InAlPSb (space group #25), under uniaxial strain of -3% in the [001] direction, other dimensions fixed
functional: DFT (LDA)
energy relative to the unstrained cell: 6.618 meV/atom
uniaxial stress, positive in tension: -2.738 GPa

Ti3Co3Ge2Si (space group P-62m)
functional: MACE-MPA-0 (machine-learned potential)
volume: 13.5 Å³/atom

zinc-blende gallium mononitride (space group #216), +2.25% strain applied along the [001] axis
functional: DFT (LDA)
electron effective mass: 0.14 m_e
measured: unstrained GaN (zincblende, F-43m): electron mass 0.15 m_e (band edge)

ordered PtSb0.5As0.5 (space group #187), (0001)-plane biaxial strain: +2%, cell clamped out of plane
functional: SevenNet-0 (machine-learned potential)
energy relative to the unstrained cell: 12.85 meV/atom
mean in-plane stress, positive in tension: 4.852 GPa

Rb6BiAs (space group #123), at 1.5 gigapascals
functional: PBE+D3(BJ)
electron effective mass: 0.11 m_e

B2 LuMg
functional: vdW-DF-cx
remark: without LO-TO splitting
highest zone-center phonon: 234 cm-1

Hf2Zr2N3 (space group #160), biaxially strained by +1.6% in the (0001) plane
functional: DFT-PBE
volume: 14.0 Å³/atom

rock-salt caesium chloride (space group #225)
functional: HSE06@PBE
theoretical smallest direct gap: 6.367 eV
measured: CsCl (Pm-3m): band gap 8.3 eV

Hf2ZrTi2S10, sheet, +1% uniaxial strain in its plane, at right angles to a shortest lattice vector
functional: DFT-HSE06
theoretical band gap: 1.42 eV

AlGaP2O8 (space group #5)
functional: PBEsol0
theoretical smallest direct gap: 7.604 eV

cubic double perovskite Ba2CdOsO6
functional: MACE-MPA-0 (machine-learned potential)
volume: 15.2 Å³/atom

InBiFe2O6 (space group #146)
functional: RPBE
largest spin moment on one atom: 3.791 μB

NaO3Cl (space group #11)
functional: TPSS
remark: doubtful: it includes the strain energy of another functional's geometry
formation energy: -0.58 eV/atom
measured: NaO3Cl (cubic, P213): formation enthalpy -365.8 kJ/mol

Pb2TiSnO6 (space group #123)
functional: DFT-PBEsol
remark: doubtful: it includes the strain energy of another functional's geometry
formation energy: -1.79 eV/atom

ordered Sn0.25Si0.25Ge0.5 (space group #160), biaxially strained by +1% in the (0001) plane
functional: PET-OMAD-S (machine-learned potential)
energy relative to the unstrained cell: 1.709 meV/atom
mean in-plane stress, positive in tension: 1.148 GPa

Ga2SeS (space group P-6m2), -1% biaxial strain in the (0001) plane
functional: HSE06@PBE
theoretical band gap: 2.00 eV

PtTaRu2 (space group #225)
functional: DFT-PBEsol
formation energy: -0.05 eV/atom

VPtNi (space group #44), +2% strain applied along the [100] axis
functional: MACE-MPA-0 (machine-learned potential)
energy relative to the unstrained cell: 3.747 meV/atom
uniaxial stress, positive in tension: 4.315 GPa

PtPdSi (space group #216)
functional: MACE-MPA-0 (machine-learned potential)
remark: without LO-TO splitting
highest zone-center phonon: 206 cm-1

CsYO2 (space group #194), at 4.5 gigapascals
functional: DFT-PBEsol
theoretical smallest direct gap: 3.056 eV

magnesium germanium nitride (space group #166), +0.8% strain applied along the [0001] axis
functional: DFT-PBE
lattice constant a: 2.990 Å
lattice constant c: 15.15 Å
density: 5.306 g/cm³
mean distance to the nearest neighbour: 2.102 Å
shortest distance from N to its first shell of neighbours: 2.062 Å
longest distance from N to its first shell of neighbours: 2.221 Å
measured: unstrained MgGeN2 (Pna21): density 4.41 g/cm³ (X-ray density, X-ray powder diffraction)

RuCoNi2Si8 (space group #65)
functional: RPBE
remark: doubtful: it includes the strain energy of another functional's geometry
formation energy: -0.34 eV/atom

SrPbCl4 (space group #166)
functional: DFT-PBE
lattice constant a: 4.992 Å
lattice constant c: 24.37 Å
density: 4.135 g/cm³
mean distance to the nearest neighbour: 3.048 Å
shortest distance from Cl to its first shell of neighbours: 3.043 Å
longest distance from Cl to its first shell of neighbours: 3.057 Å

BaHgSe2 (space group #166)
functional: DFT-PBEsol
electron effective mass: 0.33 m_e